Computed values

When LuN [Fm-3m] is calculated with PET-OMat-S (machine-learned potential), the VRH shear modulus G is 135.5 GPa, the Hill-averaged Young's modulus is 314.8 GPa, the elastic modulus C11 is 340.1 GPa, the elastic modulus C12 is 62.75 GPa, the elastic modulus C44 is 133.4 GPa and the Poisson's ratio (Voigt–Reuss–Hill average) is 0.162.
When monoclinic YSc6InN8 [C2/m] is calculated with LDA (remark: doubtful: it includes the strain energy of another functional's geometry), the formation energy is -2.0 eV per atom.
When Ga3Al5As8 [P3m1] (+1.2% biaxial strain in the (11-20) plane) is calculated with GFN1-xTB (tight binding), the mean atomic volume is 23 A^3/atom.
We ran r²SCAN on CoCr2O4 [F-43m] (-0.75% biaxial strain in the (111) plane) and found that its largest on-site spin moment is 2.890 Bohr magnetons, its elastic strain energy is 1.441 meV atom⁻¹ and its mean in-plane normal stress in the tension-positive convention is -2.712 GPa.
When tetragonal Ba2ZrPbO6 [P4/mmm] is calculated with GGA-PBEsol, the m_e* is 0.21 m_e.
We ran r²SCAN on Na2Li2OS [R3m] and found that its m_e* is 0.42 m_e.
When a sheet of TiSnS4 (on the lattice of ZrSnS4) is calculated with GGA-PBE, the VBM depth below vacuum is 6.6 eV.
When Ba2LaRuO6 [R-3] is calculated with GGA-PBEsol, the mean atomic volume is 15 A^3/atom. In experiments on Ba2LaRuO6 (P-1), the volume is 15.59 Å³/atom (diffraction).
We ran MACE-MPA-0 (machine-learned potential) on orthorhombic MnPdCoNi5 [Pmm2] and found that its K_0 is 181 GPa.
We ran PET-OMat-S (machine-learned potential) on orthorhombic ordered Mg0.75Zn0.25O [Cmmm] (uniaxial ε_[010] = -2.4%, ε_⊥ = 0) and found that its wavenumber of the lowest-lying optical phonon at the Brillouin zone centre (negative if imaginary) is 147.4 cm^-1.
We ran PBEsol+D3 on bütschliite K2CaC2O6 (under uniaxial strain of +1.5% in the [1-100] direction) and found that its m_e* is 1.24 m_e.
When orthorhombic NaLiMn2O3 [P212121] is calculated with PBE+U, the unit-cell parameter a is 6.325 Å, the b is 6.372 Å and the c lattice constant is 8.852 Å.
We ran GGA-PBEsol on a two-dimensional (2D) nanosheet of ordered GeS0.5Se0.5 (ε_biax = -1.2% in plane) and found that its theoretical E_g^dir is 0.982 eV.
When 4H-gold is calculated with EAM (force field), the mean atomic volume is 17 A^3/atom. Experimentally, Au (Fm-3m) has a volume of 16.88 Å³/atom (293 K, diffraction).
We ran GGA-PBE on Zr2Al [I4/mcm] (+0.8% biaxial strain in the (001) plane) and found that its DOS within ~0.2 eV of E_F is 1.090 states/eV per atom.
When hexagonal ordered In0.5Ga0.5Se [P-6m2] is calculated with GW (G₀W₀@PBE), the theoretical E_g^dir is 1.125 eV.